{"compound": "hexagonal PBr3", "space_group": "P63", "system": "+0.5% biaxial strain parallel to (0001)", "method": "r2SCAN+D3(BJ)", "calculated lowest direct bandgap [eV]": 3.433}
{"compound": "Sn4Si4Te9S3", "space_group": "P1", "system": "on the lattice of Sn4Ge4Te9S3", "method": "HSE06", "calculated lowest direct bandgap [eV]": 1.502}
{"compound": "orthorhombic Mn2Fe3", "space_group": "Fmmm", "system": "-2.4% uniaxial strain parallel to [010]", "method": "PBEsol", "longest Mn bond length in the first coordination shell [Å]": 2.433, "avg. transverse strain ε_T [%]": 0.845}
{"compound": "orthorhombic Fe3Co2Pt", "space_group": "Imma", "system": "+0.5% biaxial strain parallel to (001)", "method": "PBE", "lattice parameter a [Å]": 3.930, "lattice parameter b [Å]": 6.491, "c [Å]": 11.71, "density ρ [g/cm³]": 10.69, "average nearest-neighbor distance [Å]": 2.476, "shortest Co–neighbor distance in the first coordination shell [Å]": 2.443}
{"compound": "ZnSnPAs", "space_group": "I212121", "method": "MACE-MPA-0 (machine-learned potential)", "remark": "without LO-TO splitting", "maximum zone-center phonon frequency (no LO-TO splitting) [cm⁻¹]": 310}
{"compound": "trigonal GaBP2", "space_group": "P3m1", "system": "+1% biaxial strain parallel to (0001)", "method": "SevenNet-0 (machine-learned potential)", "wavenumber of the lowest-lying optical phonon at the Brillouin zone centre (negative if imaginary) [cm⁻¹]": 136.9}
{"compound": "CuAu-ordered GaAlAs2", "method": "r2SCAN+D4", "calculated lowest direct bandgap [eV]": 1.607}
{"compound": "tetragonal In3P2As", "space_group": "I-4m2", "system": "+0.8% biaxial strain parallel to (100)", "method": "GFN1-xTB (tight binding)", "atomic volume [Å3/atom]": 27.3}
{"compound": "ferroelectric NaNO2", "method": "GW (G₀W₀@PBE)", "calculated electronic band gap [eV]": 6.54, "observed": "optical gap = 3.22 eV (77 K, optical absorption onset)"}
{"compound": "tetragonal GeSi5N8", "space_group": "I-4", "system": "(001) in-plane biaxial strain of +3%, no out-of-plane cell relaxation", "method": "GFN1-xTB (tight binding)", "elastic strain energy [meV atom⁻¹]": 25.41, "mean in-plane stress (negative in compression) [GPa]": 12.04}
{"compound": "rhombohedral MgZnO2", "space_group": "R-3m", "method": "r²SCAN", "atomic volume [Å3/atom]": 9.5}
{"compound": "trigonal Al3NPAs", "space_group": "P3m1", "system": "-0.8% biaxial strain parallel to (0001)", "method": "PBEsol", "atomic volume [Å3/atom]": 17.4}
{"compound": "GeSi4", "space_group": "R3m", "system": "-2% uniaxial strain along [0001]", "method": "GFN1-xTB (tight binding)", "elastic strain energy [meV atom⁻¹]": 3.841, "σ_uniaxial (tensile > 0) [GPa]": -2.741}
{"compound": "trigonal HfTe2", "space_group": "P-3m1", "system": "pressure: 6 GPa", "method": "LDA (VWN)", "calculated electronic band gap [eV]": 0.00}
{"compound": "Sc3Al2N5", "space_group": "C2/m", "system": "+0.75% uniaxial strain along [100]", "method": "PBEsol", "atomic volume [Å3/atom]": 10.1}
{"compound": "orthorhombic PdIn4", "space_group": "Ccce", "method": "MS2", "electronic DOS in a window of about ±0.2 eV centered on the Fermi energy [states/eV per atom]": 0.500}
{"compound": "monoclinic SnWO5", "space_group": "Cc", "system": "pressure: 4 GPa", "method": "PBEsol", "remark": "doubtful", "orientationally averaged effective hole mass (harmonic average) [mₑ]": 5.605}
{"compound": "cubic WO2", "space_group": "Fm-3m", "method": "PBE+D3(BJ)", "density ρ [g/cm³]": 12.02, "average nearest-neighbor distance [Å]": 2.132, "lattice parameter a [Å]": 4.923, "closest interatomic contact involving tungsten [Å]": 2.132, "observed": "WO2 (monoclinic, P21/c): density = 10.8 g/cm³ (298 K)"}
{"compound": "wurtzite CdS", "method": "PBE+D3(BJ)", "calculated electronic band gap [eV]": 1.19, "observed": "band gap = 2.42 eV (wurtzite, at Γ)"}
{"compound": "HfTaC2", "space_group": "R-3m", "method": "PBE", "bulk resistivity × MFP, basal plane [10⁻¹⁶ Ω m²]": 10.55, "ρ_0 × λ (∥ c) [10⁻¹⁶ Ω m²]": 9.599}
{"compound": "rhombohedral CaPdF6", "space_group": "R-3", "system": "-2% biaxial strain parallel to (0001)", "method": "PBEsol", "atomic volume [Å3/atom]": 14.0, "observed": "unstrained CaPdF6 (R-3): volume = 14.18 Å³/atom (diffraction)"}
{"compound": "cubic HfSiO4", "space_group": "F-43m", "method": "PBE+U", "atomic volume [Å3/atom]": 23.6, "observed": "HfSiO4 (I41/amd): volume = 10.73 Å³/atom (diffraction)"}
{"compound": "Sc3In2N5", "space_group": "I4/mmm", "method": "MACE-MPA-0 (machine-learned potential)", "VRH shear modulus G [GPa]": 111.8, "Young's modulus (Voigt–Reuss–Hill average) [GPa]": 275.2, "elastic constant C11 [GPa]": 348.9, "elastic constant C12 [GPa]": 65.66, "elastic constant C13 [GPa]": 111.7, "elastic constant C33 [GPa]": 261.7}
{"compound": "cubic SrF2", "space_group": "Fm-3m", "system": "-1.2% biaxial strain in the (110) plane", "method": "HSE06@PBE", "calculated electronic band gap [eV]": 9.15}